Task: estimate the DFT (r2SCAN) result for intermetallic Lu2Co3Al(20-25) (R-3m, #166).
Answer: E_surf 1.77 J m-2

Q: What does DFT (r2SCAN) give for intermetallic UNi4Zn(110) (F-43m, #216)?
A: The Ead of O using r²SCAN is -1.56 eV, the Ead of C using r²SCAN is 1.58 eV and the r2SCAN-calculated ΔΔE_ads(C − O) is 3.142 eV.

Task: estimate the r²SCAN+rVV10 result for GeNiSb (Pbca, #61).
Answer: cell volume per atom 17.6 Å³/atom

Task: estimate the PET-MAD, by classical dynamics at 300 K result for tetragonal tungsten silicide (I4/mmm, #139) (temperature: 1600).
Answer: linear thermal expansivity at 300 K by molecular dynamics using a universal machine-learned force field 9.2 ×10⁻⁶ K⁻¹

Q: What does hybrid DFT (HSE06) give for Ca3Ga2O12Si3 (Ia-3d, #230)?
A: The cell volume per atom is 10.8 Å³/atom.
When it is measured, the volume is 10.85 Å³/atom (diffraction).

Q: What does DFT (r2SCAN) give for CCr2Si2Y (P4/mmm, #123)?
A: The theoretical density is 5.20 g cm⁻³, the energy relative to the most stable decomposition products is 21 meV per atom, the energy of cohesion is 5.13 eV atom⁻¹ and the DOS at EF is 0.43 per eV per atom.

Task: estimate the DD-RSH-CAM result for aluminium trichloride (AlCl3) (Cmcm, #63).
Answer: calculated band gap 6.31 eV

Q: What does r²SCAN+rVV10 give for calcium dicarbide-III (C2/m, #12)?
A: The cell volume per atom is 16.0 Å³/atom.
When CaC2 (P-1) is measured, the volume is 16.32 Å³/atom (diffraction).

Q: What does RPBE give for niobium telluride (Nb3Te) (Pm-3n, #223)?
A: The ΔE_H* − ΔE_N* (RPBE) is 1.14 eV.

Q: What does r²SCAN+U give for Fe3H4Li12MgO32P8 (P-1, #2)?
A: The bulk elastic modulus is 78 GPa.

Task: estimate the DFT (r2SCAN) result for Au2GeHgS3Se (Cm, #8).
Answer: cell volume per atom 24.4 Å³/atom

Task: estimate the an optimally tuned hybrid (PBE-based) result for Sr4Ti3O10 (I4/mmm).
Answer: tuned amount of Fock exchange in the short range 24.4 % and Wannier spread Ω of the orbital used for tuning 1.29 Å²

Task: estimate the r²SCAN+rVV10 result for KScSe4 (P4/nbm).
Answer: hydrogenic donor ionization energy ED 117.7 meV, aB* of a hydrogen-like donor 5.5 Å and static relative permittivity εr screening a point charge 11.2

Q: What does DFT (r2SCAN) give for intermetallic Ti63Ga (Fmm2, #42)?
A: The theoretical density is 4.64 g cm⁻³, the energy relative to the most stable decomposition products is 26 meV per atom, the energy of cohesion is 4.66 eV atom⁻¹ and the DOS at EF is 0.84 per eV per atom.

Q: What does DFT (r2SCAN) give for copper gallium ditelluride (CuGaTe2) (P-4m2, #115)?
A: The net spin moment is 0.00 Bohr magnetons per atom.

Task: estimate the a fit to the RPA's screening (on r²SCAN's bands) result for Li2BaTe2 (Pnma).
Answer: screening wave vector 1.13 Å⁻¹